{"formula": "RbLiZnTe2", "sg": "I-4m2", "case": "on the lattice of KLiZnTe2", "xc": "DFT (PBEsol)", "elastic constant C33 [GPa]": 42.33, "elastic constant C44 [GPa]": 13.69, "Poisson's ratio (Hill average)": 0.267, "longitudinal speed of sound in a polycrystal [km/s]": 3.131, "transverse speed of sound in a polycrystal [km/s]": 1.767, "elastic Debye temperature [K]": 193.5}
{"formula": "Ti2Rh4NiPd", "sg": "Cmmm", "xc": "PET-OMat-S (machine-learned potential)", "volume [Å³/atom]": 14}
{"formula": "1T-HfSe2", "sg": "P-3m1", "xc": "rev-vdW-DF2", "electron effective mass [m_e]": 0.42}
{"formula": "Ni3O4", "sg": "Cmmm", "xc": "r2SCAN meta-GGA", "density of states within about 0.2 eV of the Fermi level [states/eV per atom]": 0.787}
{"formula": "HfZrTiTe6", "sg": "Cm", "case": "+2% strain along the [010] axis, no transverse cell relaxation", "xc": "DFT-LDA", "density of states within about 0.2 eV of the Fermi level [states/eV per atom]": 0.364}
{"formula": "ScNiCuAl", "sg": "P-3m1", "xc": "r2SCAN meta-GGA", "density of states within about 0.2 eV of the Fermi level [states/eV per atom]": 0.568}
{"formula": "C18H10Cl2O2S2", "sg": "P-1", "case": "under uniaxial strain of -2.4% in the [100] direction", "measured": "unstrained C18H10Cl2O2S2 (P-1): optical gap 2.08 eV (295 K, optical spectroscopy)", "xc": "HISS", "calculated smallest direct gap [eV]": 2.223}
{"formula": "InAlTeS2", "sg": "Cm", "xc": "HSE06+D3(BJ)", "remark": "doubtful: it includes the strain energy of another functional's geometry", "formation energy [eV/atom]": -0.8}
{"formula": "Mn2Fe3Zn4", "sg": "P-3m1", "case": "pressurized to 12 GPa", "xc": "DFT (PBEsol)", "magnetic moment [μB/atom]": 1.2}
{"formula": "Ca2C", "sg": "Fm-3m", "xc": "vdW-DF-cx", "volume [Å³/atom]": 20}
{"formula": "C14H10As4", "sg": "P-1", "xc": "rVV10", "volume [Å³/atom]": 12}
{"formula": "MgIn2ZnSn2", "sg": "Ibam", "xc": "optB88-vdW", "remark": "doubtful: it includes the strain energy of another functional's geometry", "formation energy [eV/atom]": 0.0}
{"formula": "LaCeCu2Sn2", "sg": "P-6m2", "xc": "r2SCAN meta-GGA", "remark": "doubtful", "volume [Å³/atom]": 25}
{"formula": "Y6In2N", "sg": "Fm-3m", "xc": "MACE-MPA-0 (machine-learned potential)", "shear modulus (Hill average) [GPa]": 34.92, "Young's modulus (Hill average) [GPa]": 87.87, "elastic constant C11 [GPa]": 94.04, "elastic constant C12 [GPa]": 43.85, "elastic constant C44 [GPa]": 43.56, "Poisson's ratio (Hill average)": 0.258}
{"formula": "HfFeIr2Co2Al2", "sg": "P-4m2", "xc": "r2SCAN meta-GGA", "remark": "doubtful: it includes the strain energy of another functional's geometry", "formation energy [eV/atom]": -0.7}
{"formula": "GdPd2Al3", "sg": "P6/mmm", "xc": "DFT (PBEsol)", "formation energy [eV/atom]": -0.9}
{"formula": "TiCoCuNi", "sg": "F-43m", "xc": "HSE06 hybrid DFT", "remark": "without LO-TO splitting", "highest zone-center phonon [cm-1]": 254}
{"formula": "YPd5Al4", "sg": "P4/mmm", "case": "-1.5% uniaxial strain along [100]", "xc": "r²SCAN+SOC", "volume [Å³/atom]": 15}
{"formula": "HfZr", "sg": "P-6m2", "xc": "SevenNet-l3i5 (machine-learned potential)", "lowest optical phonon at the zone centre (negative if imaginary) [cm⁻¹]": 64.38}
{"formula": "TiMo2Al2", "sg": "P4/mbm", "xc": "HSE06 hybrid DFT", "volume [Å³/atom]": 15}
{"formula": "Ti4NbW3Cu4", "sg": "Amm2", "xc": "DFT (PBEsol)", "volume [Å³/atom]": 14}
{"formula": "RbAlP", "sg": "C2/m", "case": "+1.6% uniaxial strain along [010]", "xc": "r2SCAN meta-GGA", "hole mass (harmonic mean over directions) [m_e]": 0.467, "energy relative to the unstrained cell [meV/atom]": 1.360, "uniaxial stress, positive in tension [GPa]": 1.052}
{"formula": "NaAlSiS4", "sg": "I-4", "xc": "HSE06 hybrid DFT", "calculated smallest direct gap [eV]": 5.186}
{"formula": "AuCu2GeTe4", "sg": "Fmm2", "xc": "r2SCAN meta-GGA", "volume [Å³/atom]": 27}